With r2SCAN meta-GGA, we obtain for neutral carbon in an interstitial position in NiHfP2 (P4/nmm) (32-atom cell, μi = μi(pure element)) a defect formation energy of 3.52 eV. With DFT-LDA, we obtain for phosphorus substituting for selenium in 2H-niobium diselenide (site fraction 1/16) (remark: doubtful: the cells may differ in a second way, such as a distortion that only some of them made, so their differences needn't come from the stated change) a DOS near EF (about ±0.4 eV) of 0.585 states/eV per atom. With HSE06 hybrid DFT, we obtain for Sr2ScSbO6 (P21/c) a closest atom–atom distance of 1.977 Å. Calculations on hafnium substituting for scandium (next to 12 Co, 1 Sc and 3 Zr) in Sc3ZrCo8 (R3m) (site fraction 1/9) with r2SCAN meta-GGA (remark: doubtful: the cells may be in different spin or electronic states, so their differences needn't come from the stated change) yield a mean dopant-site bond length (CN = 16) of 2.845 Å. With TPSS, we obtain for a monoclinic indium tantalate(001) slab (7.8-Å-thick slab) (remark: doubtful: it includes the strain energy of another functional's geometry) a surface energy of 1.36 J/m². Calculations on Zr2Ti5N7 (R-3m) with r2SCAN+SOC yield a DOS near EF (about ±0.4 eV) of 0.394 states/eV per atom. Calculations on TiS (titanium monosulfide) (P-6m2) with DFT (PBEsol) yield a DOS near EF (about ±0.4 eV) of 0.317 states/eV per atom. Calculations on rhenium substituting for molybdenum in Nb7Mo (I4/mmm) (site fraction 1/4) with DFT (PBEsol) yield a substitutional energy of -0.58 eV. With sX-LDA, we obtain for an IrSbP(010) slab (P21/c) (12.3-Å-thick slab) a theoretical VBM–CBM gap of 0.21 eV. With DFT (PBEsol), we obtain for barium substituting for lanthanum in Sr2LaTaO6 (P21/c) (site fraction 1/4) a total spin magnetic moment of the cell of 1 μ_B and a max. atomic spin moment ms of 0.122 μ_B. With r2SCAN meta-GGA, we obtain for rhodium substituting for vanadium in A15 V3Au (site fraction 1/24) a DOS near EF (about ±0.4 eV) of 1.265 states/eV per atom. Calculations on the (100) surface of CsLiCl2 (P4/nmm) (12.1 Å film) with DFT (PBEsol) yield a theoretical VBM–CBM gap of 4.94 eV. Calculations on wurtzite copper hydride with DFT (PBEsol) yield an a-axis lattice constant of 2.828 Å, a lattice parameter c of 4.500 Å, a density of 6.878 g/cm³, a mean nearest-neighbour distance of 1.717 Å and a closest atom–atom distance of 1.717 Å. Measurements on CuH (P63mc) find a = 2.893, c = 4.614 Å (diffraction) and a density of 6.39 g/cm³ (wurtzite). Calculations on an Y2AgSe(001) slab (Cmcm) (4.1-Å-thick slab) with MS-PBEl (remark: doubtful: it includes the strain energy of another functional's geometry) yield a surface energy of 0.97 J/m². Calculations on CaLaGaSi (Amm2) with DFT-LDA yield a DOS near EF (about ±0.4 eV) of 0.548 states/eV per atom. Calculations on Sr2Zn5Ge3 (Cmm2) with DFT-LDA yield a DOS near EF (about ±0.4 eV) of 0.271 states/eV per atom. With r2SCAN meta-GGA, we obtain for zinc substituting for aluminum in ScAlTa2O8 (P2/m) (site fraction 1/4) (remark: doubtful) a total spin magnetic moment of the cell of 0.320 μ_B and a max. atomic spin moment ms of 0.019 μ_B. With HSE12s, we obtain for a neutral N vacancy (site 3 of 3) in Hf5TiN5 (C2/m) (33-atom cell) a DOS near EF (about ±0.4 eV) of 0.351 states/eV per atom. With r2SCAN+D3(BJ), we obtain for a sheet of CoC4N2H8O4 (C2/m) (1 monolayer) a magnetic moment per atom of 0.16 μB/atom. Calculations on Nb3N (Pnma) with HSE06 hybrid DFT yield a theoretical VBM–CBM gap of 0.00 eV. Calculations on CsYZnTe3 (Cmcm) with N12-SX yield a theoretical largest energy gap near the Fermi level of 2.202 eV and a theoretical gap between the highest occupied and lowest unoccupied levels of 2.202 eV. Calculations on Mn3Rh (Pm-3m) with HISS yield a theoretical VBM–CBM gap of 0.00 eV. With PBE0, we obtain for Ba4MgZnBi4 (I222) a theoretical VBM–CBM gap of 1.45 eV. Calculations on a (001) slab of AmI2 (americium(II) iodide) (P21/c) (15.2-Å-thick slab) with MVS yield a max. atomic spin moment ms of 6.879 μ_B.